Calculated properties

Formula  Space group  Case  observed  Theory  Calculated Eg^dir [eV]
zinc-blende InP  F-43m  +1.5% uniaxial strain along [001]  unstrained InP (sphalerite, F-43m): band gap = 1.3 eV  GW (G0W0@PBE)  1.222
rock-salt LiCl  Fm-3m  -  band gap = 9.4 eV (rock salt, mostly low-temperature values)  HSE06@PBE  7.880
yttrium orthotantalate  I4₁/amd  -  YTaO4 (C2/c): band gap = 5.0 eV (transmittance)  mBJ  5.830
MgGeO2  R-3m  -  -  PBE0@PBE  3.141
ordered Mg₀.₂₅Zn₀.₇₅Te  I4̄2m  -  Mg0.25Zn0.75Te (alloy, F-43m): band gap = 2.4 eV (UV-vis-NIR transmittance)  HSE06@PBE  2.326
ZnSr₂As₂  I4/mmm  -  -  rev-vdW-DF2  0.503
rutile-type silicon(IV) oxide  -  -1% uniaxial deformation along [110]  unstrained SiO2 (P42/mnm): optical gap = 8.75 eV (single crystal, 290 K, optical absorption threshold)  GW (G0W0@PBE)  8.335
hexagonal lanthanum oxysulphide  -  +1.6% biaxial strain parallel to (0001)  -  LAK  3.814
B1 caesium fluoride  -  -  -  HSE06@PBE  7.687
InBPSb  R3m  +1.5% biaxial strain in the (0001) plane  -  HSE06@PBE  1.156
B₂NP  P3m1  -  -  PBE0  2.569
LiBO2  I-42d  +1.5% biaxial strain in the (001) plane, other dimensions held  unstrained LiBO2 (P21/c): optical gap = 7.56 eV (vacuum-UV transmission cutoff)  HSE06@PBE  9.290
ordered CuIn₀.₅Al₀.₅O₂  R3̄m  -  -  HSEsol  3.269
SrZn2As2  P-3m1  -  -  HSE06@PBE  1.095
ordered Mg₀.₅Zn₀.₅Se  P3m1  (0001) in-plane biaxial strain of +2%, no out-of-plane cell relaxation  -  MS2  1.960
Al₂GaAs₂Sb  I4̄m2  -  -  HSE06@PBE  1.678